Calculated properties

DFT-PBEsol run on Ta4Mo3 [C2/m] finished: atomic volume = 16.5 Å3/atom
hybrid DFT (HSE06) run on B₂GeMnO₆ [R-3, no. 148], spins alternating (10-10) planes finished: atomic volume = 9.2 Å3/atom
DFT-PBEsol run on Ta3Ir4Ti [P4/mmm] finished: atomic volume = 15.4 Å3/atom
HSE06+D3(BJ) run on C₇H₅IO₂ [P2₁, no. 4], at 4.5 GPa finished: atomic volume = 9.7 Å3/atom; vs measured: C7H5IO2 (P21) at ambient pressure: volume = 11.98 Å³/atom (153 K, diffraction)